First-principles data

K1 Li1 Te3 Zr1 in P2_1/m / r2SCAN+rVV10 / avg. Bader charge (K): 0.81 e / avg. Bader charge (Li): 0.86 e / avg. Bader charge (Zr): 1.84 e / avg. Bader charge (Te): -1.17 e
As3 In4 Te1 in I-42m / r2SCAN+rVV10 / product of resistivity and electron mean free path along the least favourable axis: 31.4 ×10⁻¹⁶ Ω m²
Fe1 Ni6 Pd1 in P-6m2 / DFT (r2SCAN) / unscreened free-electron (Drude) plasma energy: 5.85 eV / lowest of the three principal unscreened plasma energies: 5.76 eV / plasmonic figure of merit −ε′/ε″ at 633 nm: 0.42 / total solar absorptance of an opaque surface: 30 % / T_lum (film thickness 10 nm): 17 % / spectral extent of optical hyperbolicity: 0.00 eV
body-centered cubic vanadium / DFT (r2SCAN) / elastic stiffness constant C11: 280 GPa / elastic stiffness constant C44: 16.3 GPa; vs experiment: C11 228 GPa (cubic, single crystal, 293 K), C44 43.2 GPa (cubic, single crystal, 300 K)
Cl5 K2 Li1 Sr1 in Cmc2_1 / r2SCAN+rVV10 / effective hole mass along the crystallographic c axis: 2.7 m_0 / hole effective mass along the a axis: 6.0 m_0
In2 Se2 Te1 in I4_1md / GW (G₀W₀@r2SCAN) / calculated smallest direct gap: 2.65 eV / quasiparticle weight at the valence band maximum: 0.76 / quasiparticle weight at the conduction band minimum: 0.79 / calculated electronic band gap Eg with SOC included: 2.49 eV / calculated min. direct gap (incl. SOC): 2.49 eV
Ga5 Hf1 La3 O14 in P321 / DFT (r2SCAN) / effective mass of electrons in the (001) plane: 0.48 m_0 / electron effective mass along the c axis: 0.39 m_0
Ba1 In3 Mg1 Rh1 in Pmma / DFT (r2SCAN) / interband part of Im ε(ω) at a photon energy of 0.5 eV: 38 / interband part of Im ε(ω) at a photon energy of 0.75 eV: 34 / interband part of Im ε(ω) at a photon energy of 1 eV: 32 / interband part of Im ε(ω) at a photon energy of 1.25 eV: 29 / interband part of Im ε(ω) at a photon energy of 1.5 eV: 21 / interband part of Im ε(ω) at a photon energy of 2 eV: 18
C10H12F6FeN4O6S2 in P-1 / r2SCAN+rVV10 / elastic stiffness constant C11: 15.8 GPa / elastic stiffness constant C12: 8.4 GPa / elastic stiffness constant C13: 9.1 GPa / elastic stiffness constant C22: 23.6 GPa / elastic stiffness constant C23: 10.1 GPa / elastic stiffness constant C33: 32.6 GPa
Cu4 Mn1 Zn1 in P4/mmm / DFT (r2SCAN) / number of electrons in occupied 3d states per Mn atom: 5.6 / EF-referenced center of mass of the occupied Mn 3d partial DOS: -3.16 eV / number of electrons in occupied 3d states per Cu atom: 9.8 / EF-referenced center of mass of the occupied Cu 3d partial DOS: -3.26 eV / number of electrons in occupied 3d states per Zn atom: 10 / EF-referenced center of mass of the occupied Zn 3d partial DOS: -7.71 eV
Hf2 K2 Mg1 Se6 in C2/m / r2SCAN+rVV10 shifted to the HSE06 gap / calculated energy difference ΔE (absorption onset minus band gap): 0.64 eV / direct absorption onset at α = 10 μm⁻¹: 2.94 eV / α at 589 nm (direct transitions only): 0.00 per μm / theoretical maximum power conversion efficiency of a 0.5 μm thick solar cell from direct absorption: 5.8 %
Pd1 Sc8 Zn2 in C2/m / DFT (r2SCAN) / spontaneous magnetization: 0.064 T / spin polarization P at the Fermi energy: -3 %
CsNa3Sr4Cl12 in Im-3 / hybrid DFT (HSE06) / calculated bandgap: 6.55 eV
H4 N12 P6 Sr1 in Fmm2 / DFT (r2SCAN) / number of electrons in occupied 3p states per P atom: 1.5 / VBM-referenced center of mass of the occupied P 3p partial DOS: -6.66 eV / number of electrons in occupied 2p states per N atom: 4.4 / VBM-referenced center of mass of the occupied N 2p partial DOS: -3.48 eV / number of electrons in occupied 1s states per H atom: 0.4 / VBM-referenced center of mass of the occupied H 1s partial DOS: -7.20 eV
C12H15ClO3 in P-1 / r2SCAN+rVV10 / calculated bandgap: 3.23 eV
Bi6O7Cl3F in Pnma / DFT (r2SCAN) / fluorine electric field gradient (Vzz): 4.96 ×10²¹ V/m² / F quadrupolar asymmetry parameter ηQ: 0.25
Ir2Ga5 in C2/c / DFT (r2SCAN) / nearest-neighbour Ir–Ga distance: 2.46 angstrom
Mg1 O6 Pt3 in Cmmm / DFT (r2SCAN) / effective hole mass along the crystallographic c axis: 0.27 m_0 / b-axis hole mass mh,b: 30 m_0 / hole effective mass along the a axis: 43 m_0
gadolinium titanate in C2/m / DFT (r2SCAN) / calculated dE_g^dir/d ln V: -0.77 eV / slope of ln(magnetic moment) vs. ln(volume): 0.02 / bulk modulus: 115 GPa; vs experiment: Gd2Ti2O7 (Fd-3m): bulk modulus 176 GPa (high-pressure X-ray diffraction)
C2 Ge1 Mg3 Ni9 in P-3m1 / DFT (r2SCAN) / electronic density of states at the Fermi level N(EF): 0.27 per eV per atom
Sn2 Ti3 V3 in Pmm2 / DFT (r2SCAN) / number of electrons in occupied 3d states per Ti atom: 3.0 / EF-referenced center of mass of the occupied Ti 3d partial DOS: -1.43 eV / number of electrons in occupied 3d states per V atom: 3.9 / EF-referenced center of mass of the occupied V 3d partial DOS: -1.47 eV / number of electrons in occupied 5s states per Sn atom: 1.3 / EF-referenced center of mass of the occupied Sn 5s partial DOS: -8.48 eV
Al1 Cu1 Ir1 Sc1 in F-43m, recoil-free γ-ray resonance absorption by iridium-193 / DFT (r2SCAN) / Ir IS vs. Ir metal: 1.34 mm/s / ΔEQ(Ir): 0.00 mm/s
Ce1 Cl8 Na2 Ti1 in P2/m / r2SCAN+U+rVV10 / VB1–VB2 splitting in the spin channel of the VBM: 1.17 eV / absolute VBM↑–VBM↓ separation: 2.53 eV
Fe3 Sc2 V1 in P6_3/mmc / DFT (r2SCAN) / spontaneous magnetization: 0.33 T / spin polarization P at the Fermi energy: 22 %